Within rev-vdW-DF2, ZrP2O6Cl2 (P-3m1) is found to have a formation energy of -2.42 eV per atom.

SrMgAuSi₂ (#119) was studied in AM05, where its formation energy equals -0.52 eV per atom.

BeZn₃SSe₃ (#8) was studied in r²SCAN, where its formation energy equals -0.88 eV per atom.

Within MACE-MPA-0 (machine-learned potential), PtSn (#221) is found to have a formation energy of -0.23 eV per atom. As measured, PtSn (P63/mmc) has a formation enthalpy of -117 kJ/mol (give or take 0.022, at 298 K, by direct calorimetry).

B₄N₂PAs (#8) was studied in HSE06 (remark: doubtful: it includes the strain energy of another functional's geometry), where its formation energy equals -0.11 eV per atom.

Within r2SCAN+SOC, SrAg₂S₂ (#15) (remark: doubtful: it includes the strain energy of another functional's geometry) is found to have a formation energy of -1.03 eV per atom.

Ti2V3Fe (R-3m) was studied in SevenNet-0 (machine-learned potential), where its formation energy equals -0.16 eV per atom.

Within HSE06, Ge₄Si₇C (#156) is found to have a formation energy of 0.24 eV per atom.

Sn₂ZrSeTe₅ (#156) was studied in HSE06+D3(BJ) (remark: doubtful: it includes the strain energy of another functional's geometry), where its formation energy equals -0.46 eV per atom.

Within r²SCAN, InAl₅PSb₅ (#156) is found to have a formation energy of -0.27 eV per atom.

Mn₂AgSnS₄ (#82) was studied in LDA (remark: doubtful: it includes the strain energy of another functional's geometry), where its formation energy equals -0.35 eV per atom.

PtCoPb2O6 (R-3) was studied in r²SCAN, where its formation energy equals -0.98 eV per atom.